First-principles data

Compound  Space group  System  experiment  Functional  Remark  Result
As1 Ge1 Th2  P4/mmm, no. 123  -  -  phonons alone in r2SCAN, at 300 K  -  electronic mean free path ℓ at T = 300 K calculated with r²SCAN 9.5 nm
Ca1 I6 In4  P4/mnc, no. 128  -  -  r2SCAN+rVV10  -  D_calc 5.14 g cm⁻³; E_compound − E_competing phases 23 meV per atom; cohesive energy per atom 2.82 eV per atom
Cl1 In1  Fm-3m, no. 225  -  -  optB86b-vdW  -  net spin moment 0.00 Bohr magnetons per atom
Ba2CdBi  Fm-3m  -  -  DFT (PBEsol)  -  electron-phonon-coupling-weighted log-average phonon energy 5.5 meV; λ_L (clean limit) 78 nm; clean-limit coherence length 91 nm; relative spread of the superconducting gap Δ_k across the Fermi surface 25 %; λ × mean-squared phonon energy 40 meV²
LiMgCd2  I4/mmm  -  -  r2SCAN meta-GGA  -  energy width of the hyperbolic regime 0.00 eV; L* value 95; lowest principal plasma energy 7.58 eV
Te1 Ti3  Pm-3m, no. 221  -  -  DFT (PBEsol)  -  theoretical bandgap energy 0.00 eV
K1 Tl3  P6_3/mmc, no. 194  -  -  r2SCAN meta-GGA  -  D_calc 7.86 g cm⁻³; E_compound − E_competing phases 28 meV per atom; cohesive energy per atom 1.89 eV per atom; total density of states (TDOS) at E_F 0.49 per eV per atom
Lu1 Si2  Cmcm, no. 63  -  -  r2SCAN meta-GGA  -  energy width of the hyperbolic regime 0.00 eV; C* value in CIELAB colour space 5; L* value 75; a* value 4; yellowness (b*) 3; lowest principal plasma energy 3.62 eV
Hg3 Rb2 Se4  P-1, no. 2  -  -  r2SCAN+rVV10, averaged at 300 K  -  avg. m_h* 1.14 m_e
CaZnGe  P-6m2  -  -  r2SCAN meta-GGA  -  solar absorptance of a flat surface 54 %; plasmonic quality factor −ε_1/ε_2 at 555 nm 0.00; reflectivity R(λ = 555 nm) 54 %; visible light transmittance of a film 10 nm thick 17 %; reflectivity difference ΔR between polarisations at λ = 555 nm 20 points; ω_p,mid/ω_p,max (principal values) 1
H1 Mg1 N1  P4/nmm, no. 129  -  -  r2SCAN meta-GGA  -  D_calc 1.92 g cm⁻³; E_compound − E_competing phases 27 meV per atom; cohesive energy per atom 3.66 eV per atom
Li4 O5 W1  P-1, no. 2  -  -  a learned potential, Reuss's bound at 300 K, on a structure that the potential relaxed and DFT didn't  -  MLFF Reuss bound on the bulk modulus at T = 300 K 79.7 GPa
PrRhTl4Pb  P4/mmm  -  -  r2SCAN+rVV10  4f levels left out  theoretical bandgap energy 0.00 eV
Ge1 Ir1 La1  P-6m2, no. 187  -  -  r2SCAN meta-GGA  -  average volume per atom 22.6 A^3/atom
AgIO4  I41/a  -  volume = 14.51 Å³/atom (diffraction)  r2SCAN+rVV10  -  average volume per atom 13.8 A^3/atom
Zr2OsPtSb2  P-4m2  -  -  r2SCAN+rVV10, averaged at 300 K  -  avg. m_h* 0.52 m_e
Be2 Co1 La1  R-3m, no. 166  -  -  PET-MAD, harmonic (on a structure that the potential relaxed and DFT didn't)  -  MLIP-predicted lowest ω_opt(Γ) (< 0 if imaginary) 59 cm^-1; MLIP highest zone-center phonon frequency without the non-analytical correction 527 cm^-1; phonon ω_min over cell-doubling q (ML potential, < 0 if imaginary) -8 cm^-1; MLIP maximum phonon frequency 527 cm^-1
B6 Cd4 O13  I-43m, no. 217  temperature: 300  -  r2SCAN meta-GGA  -  four-phonon contribution to the total scattering rate of heat-carrying phonons at 300 K (BTE, r2SCAN) 7 %
Al1 Na1 Se2  I4/mcm, no. 140  -  -  r2SCAN+rVV10  -  D_calc 3.82 g cm⁻³; E_compound − E_competing phases 11 meV per atom; cohesive energy per atom 3.77 eV per atom
B6 Nb1 O12 Rb1  R-3c, no. 167  -  -  HSE06 hybrid DFT  -  theoretical lowest direct bandgap 5.73 eV
NaTlAl2Se4  I422  -  -  r2SCAN+rVV10  -  min. optical phonon freq. 27 cm^-1; maximum zone-center phonon frequency with LO-TO splitting 409 cm^-1; frequency of Na vibrating in phase with its periodic images 97 cm^-1
Na2 S4 Sn1 Sr1  I-42m, no. 121  -  -  r2SCAN meta-GGA  -  static k value 14.1
C1 Ru3 Th1  Pm-3m, no. 221  -  -  DFT (PBEsol)  -  line resistivity at 8 nm linewidth and 300 K (square cross-section) 31.2 μΩ cm
Ba2 Mn1 S3  Pnma, no. 62  -  -  r2SCAN+rVV10  -  CBM effective mass 0.63 m_e